compound	symmetry	system	method	volume [Å³/atom]	expt.
monoclinic Ni₂InSb	P2₁	at 16 GPa	MACE-MPA-0 (machine-learned potential)	15	-
GeSi7	Pm	-	DFT (PBEsol)	20	-
monoclinic Zr₂V₂WRe	C2/m	-	SevenNet-l3i5 (machine-learned potential)	17	-
trigonal VHfSSe₃	P3m1	-	PBE+D3(BJ)	21	-
ZnSiN2	P3m1	-	LAK	11	-
Pt3PdGe2Si2	Pm	+2% biaxial strain in the (001) plane	SevenNet-0 (machine-learned potential)	16	-
HgGeSb2	R3m	+1.6% uniaxial strain along [0001]	DFT (PBEsol)	32	-
Ga2O3	P3121	-	vdW-DF-C09	13	Ga2O3 (C2/m): volume 10.44 Å³/atom (273 K, diffraction)
orthorhombic Al₄PSb₃	Pmm2	(001) in-plane biaxial strain of +1%	DFT (PBE)	28	-
hcp Ru	P63/mmc	-	SevenNet-0 (machine-learned potential)	14	volume 13.57 Å³/atom (diffraction)
Mo2Nb2CN3	I4/mmm	at 10 GPa	DFT (r2SCAN)	10	-
tetragonal TiCoGa₅	P4/mmm	-	MACE-MPA-0 (machine-learned potential)	15	-
Li4AgInSn2	R-3m	-0.75% uniaxial strain along [11-20]	PET-OMat-S (machine-learned potential)	19	-
monoclinic ScBN₂	C2/m	-	rev-vdW-DF2	9	-
tetragonal Mg₄As₂Te	P4/mmm	-	MACE-MPA-0 (machine-learned potential)	25	-
orthorhombic La₂Ni₂GaAs	Imm2	-	SevenNet-0 (machine-learned potential)	21	-
GaAl2As3	Cm	-	DFT (r2SCAN)	23	-
orthorhombic Bi₄O₄TeSe	Cmmm	+1% uniaxial deformation along [010]	MACE-MPA-0 (machine-learned potential)	20	-
orthorhombic In₂GaP₃	Imm2	+1.6% uniaxial deformation along [010]	PET-OMAD-S (machine-learned potential)	24	-
trigonal HfGeTiO₆	P3m1	-	MACE-MPA-0 (machine-learned potential)	10	-
tetragonal In₄PAs₃	I-42m	-	GFN1-xTB (tight binding)	28	-
hexagonal Cd₂Br₃I	P-6m2	-	PET-MAD-S 1.6 (machine-learned potential)	36	-
orthorhombic GeSiO₄	Cmmm	-	BLYP	9	-
hexagonal Li₂TaNbP₂F₂	P-6m2	-	SevenNet-0 (machine-learned potential)	14	-